First-principles data

compound & space group & theory & V/N [Å^3/atom] & measured \\
\hline
LaOs$_{2}$Al$_{2}$B & P4/mmm, tetragonal & r2SCAN & 17 & - \\
C$_{4}$N$_{4}$Se & P2$_{1}$/m, monoclinic & r2SCAN+D4 & 18 & - \\
(PH$_{3}$S)(PH$_{3}$Se) & R3m, rhombohedral & r2SCAN+D4 & 14 & - \\
V(OH)$_{2}$ & P$\bar{3}$m1, trigonal & HSE06+D3 & 8 & - \\
yttrium manganese oxide (YMn3O6) & Pmc21 & r2SCAN & 10 & - \\
Nb$_{2}$V$_{3}$Si$_{3}$ & Ibam, orthorhombic & r2SCAN & 14 & - \\
Ar$_{4}$CsKSe & P$\bar{6}$m2, hexagonal & r2SCAN & 37 & - \\
rocksalt yttrium phosphide & Fm$\bar{3}$m, cubic & r2SCAN & 23 & volume = 22.57 Å³/atom (diffraction) \\